DFT results

| formula | symmetry | system | functional | result | experiment |
|---|---|---|---|---|---|
| AlInGaP2As | Pmm2 | 1 + 1 superlattice | GGA-PBE | average nearest-neighbor distance around Al (CN = 4) 2.433 Å | - |
| Br2Cd | - | free-standing 2D crystal, bilayer, parallel stacking, Br above subsurface Br | PBE+D3(BJ) | electron affinity χ 4.13 eV | - |
| AsGaInP | Pmm2, #25 | superlattice period 3 + 3 | r2SCAN+rVV10 | theoretical VBM–CBM gap 0.86 eV | - |
| CoTa2 | Fm-3m, #225 | - | EAM (force field) | volume per atom 16.9 Å³ per atom | CoTa2 (I4/mcm): volume = 15.49 Å³/atom (diffraction) |
| NiPtPd2Si4 | Pm | 1 + 1 superlattice | MACE-MPA-0 (machine-learned potential) | bulk modulus B 156 GPa | - |
| AlBrLiP | P63mc, #186 | - | LAK | density of states within about 0.4 eV of the Fermi energy 0.222 states/eV per atom | - |
| CuNiInSb | P21 | 2 + 2 superlattice | LDA | E_form -0.08 eV atom⁻¹ | - |
| chalcopyrite AgInSe2 | I-42d | - | r²SCAN | cell length a 6.148 Å; c-axis length 11.88 Å; calculated density 5.630 g/cm³; mean nearest-neighbour (NN) spacing 2.621 Å; average nearest-neighbor distance around Ag (CN = 4) 2.656 Å | a = 6.092, c = 11.64 Å (diffraction), density = 5.81 g/cm³ (chalcopyrite, X-ray) |
| GaSe | - | free-standing 2D crystal, bilayer, 180° twist, Se above a hollow site | PBE+D3(BJ) | interlayer binding energy E_b of the two sheets 0.295 J/m2 | - |
| ordered Ta1.5Nb1.5Sb | R-3, #148 | superlattice period 2 + 2 | GGA-PBE | E_form -0.19 eV atom⁻¹ | - |
| Mg2Zn2S3Se | Cm | 4 + 4 superlattice | GLLB-SC | effective mass of electrons 0.25 m_0 | - |
| NbSe2 | - | free-standing 2D crystal | r²SCAN | vacuum work function 5.65 eV | - |